Li₂CuW₂O₈ [P-1] by r2SCAN+U → bulk modulus B_0 92 GPa
Mg₂Ir₅SiB₂ [P4/mbm] by r²SCAN → bulk modulus B_0 259 GPa
alpha-GeTe(11-20) surface [R3m] by r2SCAN+rVV10 → surface energy σ 0.5 J m-2
face-centered cubic Au(110) surface by RPBE → workfunction 4.9 eV [experiment: work function = 5.2 eV (fcc, single crystal, (110) face)]
K₃Ag₄Te₄ [I-43m] by r2SCAN+rVV10 → E_form -0.6 eV per atom
β-Pb₃V₂O₈ by r²SCAN → E_form -2.1 eV per atom [experiment: formation enthalpy = -567.7 kcal/mol (powder, 298.15 K, from the elements, solution calorimetry)]
Mg₄Nb₂O₉(0001) surface [P-3c1] by HSE06, as a correction to r2SCAN (remark: about 1.6 eV more on a face of like energy) → HSE06 electron affinity 1.08 eV, ionization energy of the lowest-energy surface (HSE06) 6.46 eV
BaPd₂S₄ [P2₁/m] by HSE → calculated E_gap 1.8 eV
Ga₂Ti₅N₃ [R-3m], neutral vacancy on the Ga sublattice (VGa), Ga-rich by r²SCAN → defect formation enthalpy ΔH_f 2.9 eV
ScHf3N4 [Pm-3m], temperature: 1600 by PET-MAD, by classical dynamics at 300 K → linear CTE at room temperature (MD, universal potential) 8.5 10⁻⁶/K
Sr₃Ge₂Se₇ [P2₁/c] by r2SCAN+rVV10 → ρ 4.81 g cm⁻³, decomposition energy (negative if stable) 6 meV atom⁻¹, cohesive energy per atom 4.09 eV per atom
Sc₄AlN₃ [P6₃/mmc] by r²SCAN → modulus of rigidity (G) 111 GPa, Young modulus 267 GPa
AgCdAlTe₃ [I-42d] by r²SCAN → E_form -0.5 eV per atom
SrBrCl [Pnma] by HSE → calculated E_g^dir 5.91 eV, calculated band gap with SOC 5.80 eV
MnNb₂Te₆(20-1) surface [C2/m] by r²SCAN → adsorption energy E_ads of H at the r2SCAN level 0.35 eV, DFT-r2SCAN OH adsorption energy 0.933 eV, r²SCAN adsorption energy difference ΔE_H − ΔE_OH -0.58 eV
ordered Cd₀.₂Zn₀.₈Te [I-4] by r²SCAN → ρ 5.64 g cm⁻³, decomposition energy (negative if stable) 4 meV atom⁻¹, cohesive energy per atom 2.39 eV per atom
Ho₆NiBi₂(21-30) surface [P-62m] by r²SCAN → surface energy σ 1.0 J m-2
K₃AuI₆ [P2₁/c] by HSE → calculated E_gap 1.5 eV
NaNbN₂(10-17) surface [R-3m] by r²SCAN → surface energy σ 0.9 J m-2
LaCoPO [P4/nmm], double counting: fixed, kelvin: 600 by r2SCAN+DMFT at 600 K with a fixed double counting, paramagnetic → gap in the paramagnetic DMFT spectral function 0.0 eV [experiment: LaCoPO (P4/nmm): band gap = 0 eV (metallic, no gap)]
CuCSeO3F3 [R-3] by r2SCAN+rVV10 → E_form -1.0 eV per atom
BaY₂Te₄ [Pnma] by r2SCAN+rVV10 → net magnetization 0.0 μB per atom
BeTiF₆ [Fm-3m], no spin by PBE0 → atomic volume 12 Å^3/atom
AgGeSiP₃ [Cm] by r²SCAN → ρ 4.15 g cm⁻³, decomposition energy (negative if stable) 22 meV atom⁻¹, cohesive energy per atom 3.68 eV per atom, density of states at the Fermi level 0.04 per eV per atom